1. PdNiSi2 (space group Pmn21): r²SCAN density 6.849 g/cm³, mean distance to the nearest neighbour 2.337 Å, lattice constant a 3.395 Å, lattice constant b 5.380 Å, lattice constant c 5.874 Å, mean distance from the Pd site to its 10 nearest neighbours 2.586 Å
2. CaPb2WO6 (space group C2/m): HSE06 density 8.564 g/cm³, mean distance to the nearest neighbour 2.071 Å, lattice constant a 9.900 Å, lattice constant b 5.786 Å, lattice constant c 6.008 Å, β of the conventional cell 124.2 °
3. Cs2AuInH6 (space group Cm): PBEsol density 4.781 g/cm³, mean distance to the nearest neighbour 1.969 Å, lattice constant a 8.831 Å, lattice constant b 8.971 Å, lattice constant c 6.420 Å, β of the conventional cell 127.1 °
4. B6AlP5As2 (space group R3m): r²SCAN density 3.562 g/cm³, mean distance to the nearest neighbour 2.014 Å, lattice constant a 3.298 Å, lattice constant c 58.87 Å, mean distance from the B site to its 4 nearest neighbours 2.010 Å
5. ZrNi2B2 (space group I4/mmm): r²SCAN density 7.431 g/cm³, mean distance to the nearest neighbour 2.090 Å, lattice constant a 3.433 Å, lattice constant c 8.730 Å, mean distance from the Zr site to its 16 nearest neighbours 2.682 Å
6. hexagonal Au$_3$Ni (space group #194): r²SCAN density 17.05 g/cm³, mean distance to the nearest neighbour 2.766 Å, lattice constant a 5.613 Å, lattice constant c 4.638 Å, shortest distance from Au to another atom 2.752 Å
7. tetragonal Zn$_5$TiSb (space group #123): r²SCAN density 6.834 g/cm³, mean distance to the nearest neighbour 2.741 Å, lattice constant a 3.856 Å, lattice constant c 8.114 Å, mean distance from the Zn site to its first shell of neighbours 2.762 Å
8. CrB-type YSi: r²SCAN density 4.469 g/cm³, mean distance to the nearest neighbour 2.729 Å, lattice constant a 4.285 Å, lattice constant b 10.56 Å, lattice constant c 3.842 Å, mean distance from the Y site to its 7 nearest neighbours 3.013 Å [experiment: density = 4.515 g/cm³ (X-ray), a = 4.251, b = 10.526, c = 3.826 Å (on the paper's own axes)]
9. triclinic ordered LiIn$_{0.5}$Al$_{0.5}$SSe (space group #1): HSE06 density 3.420 g/cm³, mean distance to the nearest neighbour 2.368 Å, lattice constant a 5.783 Å, lattice constant b 5.786 Å, lattice constant c 6.795 Å, mean distance from the Li site to its 4 nearest neighbours 2.502 Å
10. monoclinic Pt$_2$TiGe$_3$ (space group #6): r²SCAN density 10.72 g/cm³, mean distance to the nearest neighbour 2.499 Å, lattice constant b 3.784 Å, β of the conventional cell 114.0 °, mean distance from the Ti site to its 7 nearest neighbours 2.695 Å
11. tetragonal Co$_2$PtSi$_2$ (space group #127): r²SCAN density 10.54 g/cm³, mean distance to the nearest neighbour 2.376 Å, lattice constant a 6.612 Å, lattice constant c 2.660 Å, mean distance from the Co site to its 13 nearest neighbours 2.581 Å
12. orthorhombic Al$_7$Ru (space group #65): r²SCAN density 4.019 g/cm³, mean distance to the nearest neighbour 2.728 Å, lattice constant a 5.495 Å, lattice constant b 7.835 Å, lattice constant c 5.565 Å, mean distance from the Ru site to its 12 nearest neighbours 2.754 Å